Computed values

## AlZnF5 (C2/c, #15)
DFT (r2SCAN) results
cell volume per atom: 11.4 Å³/atom

## sphalerite-type CdTe
DFT (PBE) results
cell volume per atom: 36.2 Å³/atom
lab value: volume 34.01 Å³/atom (diffraction)

## hcp Pb
DFT (PBE) results
cell volume per atom: 31.8 Å³/atom
lab value: volume 29.31 Å³/atom (diffraction)

## NbSnS2 (P63/mmc, #194)
DFT (r2SCAN) results
cell volume per atom: 21.2 Å³/atom
lab value: volume 20.78 Å³/atom (diffraction)

## ZnPt5P (P4/mmm, #123)
DFT (r2SCAN) results
cell volume per atom: 15.0 Å³/atom

## GaPt5 (P63/mcm, #193)
DFT (r2SCAN) results
cell volume per atom: 15.2 Å³/atom

## rock-salt ScP (Fm-3m)
DFT (PBE) results
cell volume per atom: 18.7 Å³/atom
lab value: volume 18.74 Å³/atom (diffraction)

## Y3PtTeI2 (R3m)
optB86b-vdW results
cell volume per atom: 30.4 Å³/atom

## MgBr2 (P-3m1)
r²SCAN+rVV10 results
cell volume per atom: 26.5 Å³/atom

## Pt2Mg2GeSi (P21/m, #11)
DFT-LDA results
cell volume per atom: 16.0 Å³/atom

## AlLaN2 (I-42d, #122)
DFT (r2SCAN) results
cell volume per atom: 14.1 Å³/atom

## NaCl-type BiY
r²SCAN+rVV10 results
cell volume per atom: 31.1 Å³/atom

## Y2B2Br (P-6m2, #187)
DFT (r2SCAN) results
cell volume per atom: 16.7 Å³/atom

## chalcopyrite BeCN2
DFT (r2SCAN) results
cell volume per atom: 6.1 Å³/atom

## beta-LiAsSe2
r²SCAN+rVV10 results
cell volume per atom: 21.9 Å³/atom
lab value: volume 21.74 Å³/atom (100 K, diffraction)

## ThNF (Pnma, #62)
DFT (r2SCAN) results
cell volume per atom: 15.0 Å³/atom

## NiK2F6 (Fm-3m, #225), no spin
DFT (r2SCAN) results
cell volume per atom: 14.4 Å³/atom

## ZnBe2O3 (Imm2)
DFT (r2SCAN) results
cell volume per atom: 8.2 Å³/atom

## HfAl4Ba5O13 (P63/mmc, #194)
DFT (r2SCAN) results
cell volume per atom: 14.2 Å³/atom

## SnCoHo (Pnma, #62)
DFT (r2SCAN) results
cell volume per atom: 20.6 Å³/atom

## BeNi2 (I4/mmm, #139)
DFT (PBE) results
cell volume per atom: 9.5 Å³/atom

## Cu9K2S6 (P1, #1)
DFT (r2SCAN) results
cell volume per atom: 17.1 Å³/atom

## Cu3Te2 (P4/nmm, #129)
DFT (r2SCAN) results
cell volume per atom: 20.1 Å³/atom

## CuBa (P63/mmc, #194)
DFT (r2SCAN) results
cell volume per atom: 35.8 Å³/atom